Within MGGAC, chalcopyrite zinc silicon diphosphide (-1% biaxial strain in the (100) plane) is found to have a calculated direct band gap of 1.845 eV. In the lab, unstrained ZnSiP2 (chalcopyrite, I-42d) shows a smallest direct gap of 2.98 eV (A transition, pseudodirect material). Within B1WC, rhombohedral AlCsSbH (R3m, no. 160) (on the lattice of RbAlSbH) is found to have a calculated direct band gap of 2.799 eV. rhombohedral PbCdSe$_{2}$ (lead cadmium selenide) (R3m, no. 160) was studied in HSE06, where its calculated direct band gap equals 1.992 eV. hexagonal AlBaBO$_{3}$F$_{2}$ (P6$_{3}$/m, no. 176) was studied in HSE03, where its calculated direct band gap equals 8.235 eV. Experimentally, AlBaBO3F2 (P-62c) has an optical gap of 7.52 eV (UV absorption edge). Within HSE06, tetragonal CsMgAgTe$_{2}$ (cesium magnesium silver telluride) (I$\bar{4}$m2, no. 119) is found to have a calculated direct band gap of 2.479 eV. monoclinic MgZnPb$_{2}$Br$_{8}$ (magnesium zinc lead bromide) (C2/m, no. 12) (-4.5% uniaxial strain along [010]) was studied in B1WC, where its calculated direct band gap equals 3.720 eV. NaRhO2 (R3m) was studied in revTPSS, where its calculated direct band gap equals 1.427 eV. As measured, NaRhO2 (R-3m) has a band gap of 1.8 eV (298 K, UV-vis diffuse reflectance). orthorhombic Ga$_{2}$O$_{3}$ (gallium sesquioxide) (Pnma, no. 62) (on the lattice of Sc2O3) was studied in LDA (remark: doubtful: the cells may differ in a second way, such as a distortion that only some of them made, so their differences needn't come from the stated change), where its calculated direct band gap equals 1.010 eV. When unstrained Ga2O3 (β, monoclinic, C2/m) is measured, the smallest direct gap is 4.76 eV. Within M06-SX, chalcopyrite zinc silicon diarsenide is found to have a calculated direct band gap of 1.801 eV. When ZnSiAs2 (I-42d) is measured, the smallest direct gap is 2.13 eV (chalcopyrite, 300 K, A transition, pseudodirect material). monoclinic IrAs$_{2}$ (iridium diarsenide) (P2$_{1}$/c, no. 14) (on the lattice of CoAs2) was studied in evGW0@r2SCAN, where its calculated direct band gap equals 1.822 eV. Li3F2Cl (P-3m1) was studied in HSE06, where its calculated direct band gap equals 6.125 eV. Within HISS, Ga3AsSb2 (P63mc) is found to have a calculated direct band gap of 0.349 eV. Within SCAN+rVV10, rhombohedral KCsBrI (R3m, no. 160) (+2% uniaxial strain along [0001]) is found to have a calculated direct band gap of 4.233 eV. rhombohedral BiRbSeTe (R3m, no. 160) was studied in LDA, where its calculated direct band gap equals 1.146 eV. Within HSE06, tetragonal K$_{2}$UO$_{4}$ (potassium monouranate) (I4/mmm, no. 139) is found to have a calculated direct band gap of 4.140 eV. monoclinic LiVF$_{6}$ (lithium vanadium fluoride) (C2/m, no. 12) (+2.4% uniaxial strain along [001], other dimensions held) was studied in HSE06, where its calculated direct band gap equals 4.961 eV. Within mBJ, Ga2Al3N5 (Imm2) (at 10 GPa) is found to have a calculated direct band gap of 4.475 eV. As measured, Al0.6Ga0.4N (alloy, wurtzite, P63mc) has a band gap of 4.72 eV (film, 295 K, optical transmission). rhombohedral BiRbSTe (R3m, no. 160) was studied in HSE06, where its calculated direct band gap equals 2.003 eV. Within PBEsol0, HfSeH2 (R3m) (on the lattice of HfSH2) is found to have a calculated direct band gap of 1.745 eV. Within HSE06, TiSiC2 (Pmn21) is found to have a calculated direct band gap of 1.972 eV and a directional harmonic mean hole mass ⟨1/m$_{h}$*⟩⁻¹ of 1.246 m₀. orthorhombic InAl$_{3}$Sb$_{4}$ (indium aluminum antimonide) (Pmm2, no. 25) was studied in HSE06, where its calculated direct band gap equals 1.611 eV. Within DD-r2SCANH, cadmoselite (cadmium(II) selenide) is found to have a calculated direct band gap of 1.674 eV. When it is measured, the band gap is 1.73 eV (bulk). Within HSE06, trigonal Mg$_{2}$STe (P3m1, no. 156) (-3% uniaxial strain along [0001]) is found to have a calculated direct band gap of 2.547 eV, a strain energy of 4.114 meV/atom and a uniaxial tensile stress (negative in compression) of -1.510 GPa. ZnMg4SSeTe3 (No. 8) was studied in LDA, where its calculated direct band gap equals 1.388 eV.